First-principles data

Task: estimate the r²SCAN, averaged at 300 K result for MgIn2S4 [Fd-3m].
Answer: average hole effective mass 1.95 m0

Task: estimate the r²SCAN+rVV10, averaged at 300 K result for monoclinic MnGe₃Te₄ [Pm].
Answer: average hole effective mass 0.23 m0

Q: What does PBEsol, averaged at 300 K give for orthorhombic Ga₂SnO₄ [Ama2]?
A: The average hole effective mass is 2.75 m0.

Task: estimate the r²SCAN+D4, averaged at 300 K result for 3R-tungsten(IV) selenide [R3m].
Answer: average hole effective mass 0.86 m0
Experiment gives WSe2 (monolayer, P63/mmc) a hole mass of 0.45 m_e (monolayer, temperature dependence of Shubnikov-de Haas oscillation amplitude).

Task: estimate the r²SCAN+rVV10, averaged at 300 K result for orthorhombic K₂Hg₃Se₄ [Ibam].
Answer: average hole effective mass 1.70 m0

Task: estimate the r²SCAN, averaged at 300 K result for cubic lithium hexahydridoplatinate(IV) [Fm-3m].
Answer: average hole effective mass 0.69 m0

Q: What does a calculation of effective masses (r²SCAN on HSE06+D3's structure, without spin-orbit coupling) give for orthorhombic PdGeS₃ [Pmma]?
A: The average hole effective mass is 0.71 m0, the electron density-of-states effective mass is 0.72 m0, the electron effective mass in the lightest direction is 0.30 m0, the heaviest principal electron mass is 1.00 m0, the energy separation to the next conduction band at the CBM is 0.84 eV and the density of states effective mass of holes mdh is 0.85 m0.

Q: What does r²SCAN, averaged at 300 K give for tetragonal ordered AgBr₀.₅Cl₀.₅ [P4mm]?
A: The average hole effective mass is 1.56 m0.